DFT results

## Cu2BaSe2 [Pnma]
HSE06+D3 results
computed band gap: 1.70 eV
experimental value: band gap = 1.63 eV (diffuse reflectance)

## ZnB2O4 [I-4], ISPIN = 1
r2SCAN+U results
computed least direct gap: 6.03 eV

## NaGaAlAsTe2 [Pmm2]
r2SCAN+rVV10 results
density: 4.54 g/cm³
energy above competing phases: 66 meV/atom
cohesive energy: 3.28 eV/atom

## Cu27Se16(011) surface [Pm]
r2SCAN meta-GGA results
remark: perhaps lowered by a distortion
surface energy: 0.23 J/m2

## BiGa2Ba7(001) surface [Cmc2_1]
RPBE results
remark: relaxed again to a volume 9% larger than its try's
adsorption energy of N by RPBE: -1.26 eV

## Ti17Si7 [I422]
r2SCAN meta-GGA results
formation energy: -0.57 eV/atom

## WMg3N4 [Pnma]
r2SCAN meta-GGA results
net magnetic moment: 0.00 μB/atom

## ordered Ta1.5Nb0.5Si [Cmmm]
DFT (PBEsol) results
mean energy of a set of vacancies: 2.76 eV

## Ni2GeAs [P-6m2], (10-11) surface, no spin
DFT-LDA results
surface energy: 1.33 J/m2

## ordered Mg0.7Zn0.3O [P-6m2]
HSE06 hybrid DFT results
least vertical distance from the electrons' band to the next, near its edge, in HSE06, up to 5 eV: 0.32 eV

## chalcopyrite MgGeAs2
HSE06 hybrid DFT results
computed least direct gap: 1.51 eV
density: 4.15 g/cm³
energy above competing phases: 8 meV/atom

## MoZnTeO6 [P2_12_12]
r2SCAN+D4 results
density: 5.47 g/cm³
energy above competing phases: 8 meV/atom
experimental value: density = 5.3 g/cm³ (orthorhombic, directly measured, not from cell)